{"formula": "Fe2CaSi2", "sg": "I4/mmm", "case": "uniaxially strained by +2% along [100]", "xc": "HSE12", "calculated E_gap [eV]": 0.00}
{"formula": "WAlO4", "sg": "Cmmm", "case": "+1.2% biaxial strain in the (010) plane", "xc": "MACE-MPA-0 (machine-learned potential)", "remark": "doubtful: it relaxed to a cell whose proportions differ from the given one's by over 8%", "minimum optical phonon frequency ω_min at the Γ point (imaginary modes negative) [cm-1]": 140.6}
{"formula": "wolframite WNiO4", "xc": "DFT (LDA)", "remark": "not the ground state", "volume [Å³/atom]": 10.0, "lab value": "volume 10.65 Å³/atom (diffraction)"}
{"formula": "PtLi2O3", "sg": "C2/m", "case": "at 15 GPa", "xc": "DFT-PBEsol", "remark": "without LO-TO splitting", "ω_max(Γ) [cm-1]": 644}
{"formula": "Fe2NaIO6", "sg": "R3", "xc": "HISS", "aggregate shear-wave velocity VS [km/s]": 2.361, "elastic Debye temperature θD [K]": 344.9}
{"formula": "PbCaTe2", "sg": "R-3m", "xc": "WC", "remark": "doubtful: it includes the strain energy of another functional's geometry", "formation enthalpy [eV per atom]": -0.98}
{"formula": "GaIrTaLi", "sg": "F-43m", "case": "in the unit cell of LiTaIrAl", "xc": "DFT-PBEsol", "calculated E_gap [eV]": 0.78}
{"formula": "OsNaCsO4", "sg": "I-4", "xc": "DD-RSH-CAM", "calculated lowest direct bandgap [eV]": 5.365}
{"formula": "AlYF6", "sg": "Fm-3m", "case": "-3% (001) biaxial strain", "xc": "HISS", "volume [Å³/atom]": 14.8}
{"formula": "Al2MoTi5C4", "sg": "P-3m1", "xc": "DFT-PBEsol", "minimum optical phonon frequency ω_min at the Γ point (imaginary modes negative) [cm-1]": 73.22, "phonon-limited in-plane resistivity ρab at 300 K [μΩ-cm]": 27.61, "phonon contribution to the c-axis resistivity at 300 K [μΩ-cm]": 76.70, "electron-phonon coupling constant λ": 0.273, "electron mean free path at 300 K [nm]": 7.523}
{"formula": "GaYF6", "sg": "Fm-3m", "xc": "PET-MAD-S 1.6+D3(BJ) (machine-learned potential)", "polycrystalline P-wave velocity [km/s]": 6.580, "aggregate shear-wave velocity VS [km/s]": 3.391, "elastic Debye temperature θD [K]": 442.6}
{"formula": "MgHfGa6", "sg": "P4/mmm", "xc": "DFT-r2SCAN", "intrinsic resistivity at 300 K [μΩ-cm]": 19.6}
{"formula": "SbSO3F", "sg": "P2_1/m", "xc": "DFT (LDA)", "volume [Å³/atom]": 15.4}
{"formula": "AlZnCuAg", "sg": "F-43m", "xc": "DFT-r2SCAN", "volume [Å³/atom]": 14.3}
{"formula": "InCu4Ca", "sg": "F-43m", "case": "uniaxially strained by +1.5% along [001]", "xc": "BLYP", "volume [Å³/atom]": 16.9}
{"formula": "SiF4", "sg": "I-43m", "case": "at 8 GPa", "xc": "DD-r2SCANH", "calculated lowest direct bandgap [eV]": 15.82}